DFT results

Calculations on B$_{8}$N$_{7}$Sb (space group Fmm2, No. 42) with GFN1-xTB (tight binding) (remark: doubtful: the gap is so narrow that the bands may be crossed or inverted) yield a computed band gap of 0.1 eV.
Calculations on Al4O3 (space group P21/m) with PBE+D3(BJ) yield a computed band gap of 0.0 eV.
Calculations on YScGaN3 (space group P3m1) (-2.4% biaxial strain in the (0001) plane) with GW (G0W0 from PBE) yield a computed band gap of 1.4 eV.
Calculations on Ge4SSe3 (space group Cm) with HSE06@PBE yield a computed band gap of 1.4 eV. In experiments on GeS0.25Se0.75 (alloy, Pnma), the band gap is 1.27 eV (nanostructure, diffuse reflectance).
With r²SCANh, we obtain for Sr2ZrTiO6 (space group I4/m) a computed band gap of 4.0 eV.
With PBE+D3(BJ), we obtain for InGa$_{2}$AlSb$_{2}$As$_{2}$ (space group Cm, No. 8) (external pressure of 1 GPa) a computed band gap of 0.0 eV.
Calculations on a 2D slab of Sb$_{2}$S$_{3}$ with PBEsol yield a computed band gap of 1.1 eV.
With r²SCAN, we obtain for KLiSnN2 (potassium lithium tin nitride) (space group P-4m2) ((100) plane strained biaxially by -1%) a computed band gap of 0.9 eV.
Calculations on Pb$_{3}$Si$_{5}$C$_{4}$ (space group P3m1, No. 156) with r²SCAN yield a computed band gap of 0.0 eV.
Calculations on SrTiO3 (space group Amm2) (-2% biaxial strain in the (010) plane) with HSEsol yield a computed band gap of 3.4 eV. As measured, unstrained SrTiO3 (perovskite, Pm-3m) has a band gap of 3.25 eV (indirect).
Calculations on Pd$_{5}$InAs (space group P4/mmm, No. 123) (+2% biaxial strain parallel to (001), zero out-of-plane strain) with PBE yield a computed band gap of 0.0 eV.
With PBE, we obtain for AgAuS (space group Fddd, No. 70) (biaxial ε$_{∥}$ = +2.4%, (001) plane) a computed band gap of 0.3 eV.
Calculations on HfZrO$_{4}$ (space group I$\bar{4}$m2, No. 119) (using the HfTiO$_{4}$ cell parameters) with PBE+U yield a computed band gap of 4.0 eV.
Calculations on ZnPtF$_{6}$ (space group R$\bar{3}$, No. 148) (uniaxial strain ε = -1% along [11$\bar{2}$0]) with HSE06@PBE yield a computed band gap of 4.3 eV.
Calculations on SnSrHf$_{2}$O$_{6}$ (space group Amm2, No. 38) with HSE06@PBE yield a computed band gap of 4.5 eV.
With GW (G0W0 from PBE), we obtain for AgLiCl$_{2}$ (space group R$\bar{3}$m, No. 166) (uniaxial strain ε = +1% along [0001]) a computed band gap of 4.4 eV.